First-principles data

PdGe (P213, cubic) (at 10 GPa) was studied in DFT (r2SCAN) (remark: without LO-TO splitting), where its maximum zone-center phonon frequency (no LO-TO splitting) equals 202 cm^-1. Within DFT (r2SCAN), SrCa2SSe2 (Immm, orthorhombic) (-2.4% biaxial strain in the (001) plane) (remark: without LO-TO splitting) is found to have a maximum zone-center phonon frequency (no LO-TO splitting) of 257 cm^-1. Within MEAM (force field), B19 VPt (+1.5% uniaxial strain along [001]) (remark: without LO-TO splitting) is found to have a maximum zone-center phonon frequency (no LO-TO splitting) of 294 cm^-1. LuTaO4 (I41/a, tetragonal) (on the lattice of LuVO4) was studied in DFT (r2SCAN) (remark: without LO-TO splitting), where its maximum zone-center phonon frequency (no LO-TO splitting) equals 848 cm^-1. K2TeI4 (I4/mmm, tetragonal) was studied in DFT (LDA) (remark: without LO-TO splitting), where its maximum zone-center phonon frequency (no LO-TO splitting) equals 143 cm^-1. Within DFT (r2SCAN), Cd4SSe2Te (P-4m2, tetragonal) (remark: without LO-TO splitting) is found to have a maximum zone-center phonon frequency (no LO-TO splitting) of 248 cm^-1. ZnBiI (Cmcm) (+1.6% uniaxial strain along [001]) was studied in BEEF-vdW (remark: without LO-TO splitting), where its maximum zone-center phonon frequency (no LO-TO splitting) equals 174 cm^-1. Within GFN1-xTB (tight binding), In2PAs (P21/m) (remark: without LO-TO splitting) is found to have a maximum zone-center phonon frequency (no LO-TO splitting) of 368 cm^-1. Hf2V2N3 (Imm2) was studied in MACE-MPA-0 (machine-learned potential) (remark: without LO-TO splitting), where its maximum zone-center phonon frequency (no LO-TO splitting) equals 632 cm^-1. Within DFT (PBEsol), InCdBiCl6 (P312, trigonal) (remark: without LO-TO splitting) is found to have a maximum zone-center phonon frequency (no LO-TO splitting) of 242 cm^-1. Ga2Al2P3Sb (P3m1, trigonal) was studied in DFT (r2SCAN) (remark: without LO-TO splitting), where its maximum zone-center phonon frequency (no LO-TO splitting) equals 437 cm^-1. Within DFT (r2SCAN), Al4Se3Po2 (C2/m, monoclinic) (remark: without LO-TO splitting) is found to have a maximum zone-center phonon frequency (no LO-TO splitting) of 315 cm^-1. In the lab, unstrained BeO (bromellite, P63mc) shows a highest zone-centre phonon of 1097 cm⁻¹ (Raman). beta-BeO (+1.2% biaxial strain in the (100) plane) was studied in DFT (r2SCAN) (remark: without LO-TO splitting), where its maximum zone-center phonon frequency (no LO-TO splitting) equals 972 cm^-1. Within HSE12s, ZrIrAuAl (F-43m, cubic) (remark: without LO-TO splitting) is found to have a maximum zone-center phonon frequency (no LO-TO splitting) of 238 cm^-1. Ag3AuTeSe (R3) was studied in PET-MAD-S 1.6 (machine-learned potential) (remark: without LO-TO splitting), where its maximum zone-center phonon frequency (no LO-TO splitting) equals 194 cm^-1. L12 TiPt3 (Pm-3m) was studied in EAM (force field) (remark: without LO-TO splitting), where its maximum zone-center phonon frequency (no LO-TO splitting) equals 240 cm^-1. Within HSEsol, TiNi2 (Fd-3m, cubic) (remark: without LO-TO splitting) is found to have a maximum zone-center phonon frequency (no LO-TO splitting) of 432 cm^-1. Within DFT (LDA), Rb3YI6 (R-3) (remark: without LO-TO splitting) is found to have a maximum zone-center phonon frequency (no LO-TO splitting) of 171 cm^-1. Within r2SCAN+D3(BJ), Zr3PtSe8 (P-3m1, trigonal) (at 6 GPa) (remark: without LO-TO splitting) is found to have a maximum zone-center phonon frequency (no LO-TO splitting) of 286 cm^-1. CaCuPtSi2 (I-4m2, tetragonal) was studied in PET-OMAD-S (machine-learned potential) (remark: without LO-TO splitting), where its maximum zone-center phonon frequency (no LO-TO splitting) equals 409 cm^-1. Experimentally, unstrained CdO (rocksalt, Fm-3m) has a highest zone-centre phonon of 262 cm⁻¹ (infrared measurements). CdO (R3m) (+2% uniaxial strain along [0001]) was studied in DFT (r2SCAN) (remark: without LO-TO splitting), where its maximum zone-center phonon frequency (no LO-TO splitting) equals 467 cm^-1. CdPbSeTe (P3m1) was studied in DFT (r2SCAN) (remark: without LO-TO splitting), where its maximum zone-center phonon frequency (no LO-TO splitting) equals 153 cm^-1. RbK2NaBr4 (P2/m, monoclinic) (+3% biaxial strain in the (001) plane) was studied in DFT (r2SCAN) (remark: without LO-TO splitting), where its maximum zone-center phonon frequency (no LO-TO splitting) equals 142 cm^-1. Nb2Ag (I4/mcm, tetragonal) was studied in PET-OMat-S (machine-learned potential) (remark: without LO-TO splitting), where its maximum zone-center phonon frequency (no LO-TO splitting) equals 261 cm^-1.